Task: estimate the OFR2 result for a neutral Ru antisite on the Ti site (RuTi) (8-fold site) in Ti3TaRu2 (P4/mmm) (supercell size: 24 atoms).
Answer: average DOS within approximately ±0.4 eV of the Fermi level 0.873 states/eV per atom

Task: estimate the HISS result for the (11-20) surface of YAgSe2 (P-3m1) (12.1 Å film) (remark: doubtful: it includes the strain energy of another functional's geometry).
Answer: specific surface energy 0.64 J/m^2

Task: estimate the HSE06 result for Zn-site Ta (TaZn) in ZnTe (P6_422) (1/12 substitution) (remark: doubtful: two programs disagree under PBEsol).
Answer: total spin magnetic moment of the cell 3 μ_B and highest spin magnetic moment among all atomic sites 1.839 μ_B

Task: estimate the BLYP result for SrAuAl4Ge2 (R-3m).
Answer: average DOS within approximately ±0.4 eV of the Fermi level 0.197 states/eV per atom

Q: What does PBEsol+DMFT give for the (110) surface of FeIr2Rh (Pmm2) (4.3 Å thick layer) (remark: not the ground state)?
A: The calculated energy band gap is 0.00 eV.

Q: What does PBEsol give for Cd4Hg3Te7 (Imm2)?
A: The lattice constant a is 4.602 angstrom, the cell parameter along the b axis is 4.602 angstrom and the c is 45.36 angstrom.

Q: What does optB88-vdW give for a neutral Se antisite on the S site (SeS) in Cd2HgS2Se (I-4m2) (30-atom cell, chemical potentials of the pure elements)?
A: The formation energy E_f is 0.33 eV.

Task: estimate the HISS result for a (001)-oriented slab of HfCoAl2 (roughly 13 angstroms thick, using the ordered phase's crystallographic axes, outermost aluminum atoms replaced by indium).
Answer: calculated energy band gap 0.00 eV

Task: estimate the GW (G0W0@PBE) result for Ba2SrTi3O9 (Cm).
Answer: calculated widest gap in the density of states around EF 3.700 eV and calculated E_gap (HOMO-LUMO) 3.700 eV

Q: What does HSE06 give for TiPtO4 (I4_1md)?
A: The electron effective mass is 0.91 m_e.

Task: estimate the DD-RSH-CAM result for P-site Si (SiP) in Rb4CdP2 (R-3m) (1/8 substitution) (remark: doubtful).
Answer: calculated widest gap in the density of states around EF 1.236 eV and calculated E_gap (HOMO-LUMO) 1.236 eV

Q: What does r2SCAN+SOC give for the (101) surface of HfSb2 (I4/mcm) (9.0 Å film)?
A: The vacuum work function is 4.85 eV.

Q: What does LDA give for the (100) surface of YCoSi (P4/nmm) (7.8 Å film)?
A: The average DOS within approximately ±0.2 eV of the Fermi level is 0.655 states/eV per atom.

Task: estimate the r²SCAN result for Cd-site Mn (MnCd) in CdCN2 (R-3m) (1/13 substitution).
Answer: total spin magnetic moment of the cell 5 μ_B and highest spin magnetic moment among all atomic sites 4.408 μ_B

Task: estimate the PBEsol result for Fe-site Sn (SnFe) in FeAsO4 (Pmn2_1) (1/4 substitution) (remark: not the ground state).
Answer: calculated widest gap in the density of states around EF 0.451 eV and calculated E_gap (HOMO-LUMO) 0.000 eV

Q: What does optPBE-vdW give for Mn-site Ti (Ti_{Mn}) (site 2 of 3) in VMn3Se6 (R3) (1/9 substitution) (remark: not the ground state)?
A: The average DOS within approximately ±0.4 eV of the Fermi level is 0.821 states/eV per atom, the degree of spin polarisation around EF is -0.60 %, the total spin magnetic moment of the cell is 26.21 μ_B and the highest spin magnetic moment among all atomic sites is 3.003 μ_B.

Q: What does PBEsol give for Ge substituting for In in SrMg5In2 (Immm) (1 in 6)?
A: The average DOS within approximately ±0.4 eV of the Fermi level is 0.377 states/eV per atom.

Task: estimate the mBEEF result for a neutral Al antisite on the Ca site (AlCa) (4-fold site) in Ca4ZnAl (P4/mmm) (supercell size: 24 atoms).
Answer: average DOS within approximately ±0.4 eV of the Fermi level 0.623 states/eV per atom

Task: estimate the optB88-vdW result for the (100) surface of Ca2SnO4 (Pbam) (11.5 Å thick layer) (remark: doubtful: it includes the strain energy of another functional's geometry).
Answer: specific surface energy 1.89 J/m^2

Task: estimate the MACE-MPA-0+D3(BJ) (machine-learned potential) result for CuBiS2 (Fdd2) (remark: doubtful: it relaxed to a cell whose proportions differ from the given one's by over 8%).
Answer: mean atomic volume 20.7 A^3/atom
Experimentally, CuBiS2 (Pnma) has a volume of 21.81 Å³/atom (diffraction).

Q: What does HLE16 give for a 2D sheet of HgSe (Pnma) (number of layers: 2)?
A: The EA is 5.27 eV.

Q: What does SevenNet-l3i5 (machine-learned potential) give for Nb substituting for Sc in Sc2RuPd (P4/mmm) (1 in 16)?
A: The substitution energy E_sub is 0.88 eV.

Task: estimate the PBEsol result for a neutral vacancy on the K sublattice (VK) in KTlCl2 (R-3m) (28-atom cell, chemical potentials of the pure elements).
Answer: formation energy E_f 4.34 eV

Task: estimate the BLYP result for a neutral Co vacancy in AuCoO2 (R-3m) (28-atom cell).
Answer: total spin magnetic moment of the cell 2.99 μ_B and highest spin magnetic moment among all atomic sites 0.308 μ_B

Task: estimate the PBEsol result for C substituting for N in BZrN2Cl (I-4m2) (1 in 10) (remark: doubtful).
Answer: calculated widest gap in the density of states around EF 1.302 eV

Q: What does r²SCAN give for Mg-site Cu (CuMg) in MgRh3B (C2) (1/6 substitution)?
A: The average DOS within approximately ±0.4 eV of the Fermi level is 0.645 states/eV per atom.

Q: What does RS-DDH give for Zr substituting for Ti in half-Heusler TiRhSb (F-43m) (1 in 8)?
A: The calculated widest gap in the density of states around EF is 1.160 eV and the calculated E_gap (HOMO-LUMO) is 1.160 eV.

Task: estimate the N12-SX result for Sr2TeH2 (I4/mmm).
Answer: calculated widest gap in the density of states around EF 2.272 eV and calculated E_gap (HOMO-LUMO) 2.272 eV

Q: What does r2SCAN+rVV10 give for K3ScH6 (C2/m)?
A: The mean atomic volume is 17.7 A^3/atom.

Q: What does HSE06 give for Cd5Zn3Se2Te6 (R3m)?
A: The calculated widest gap in the density of states around EF is 1.012 eV and the calculated E_gap (HOMO-LUMO) is 1.012 eV.

Task: estimate the HISS result for the (110) surface of SrV3O8 (C2/m) (9.3 Å film) (remark: doubtful: it includes the strain energy of another functional's geometry).
Answer: specific surface energy 1.04 J/m^2

Q: What does r²SCAN give for the (10-10) surface of MgYPd4Sn2 (R-3m) (6.7 Å thick layer)?
A: The vacuum work function is 3.84 eV.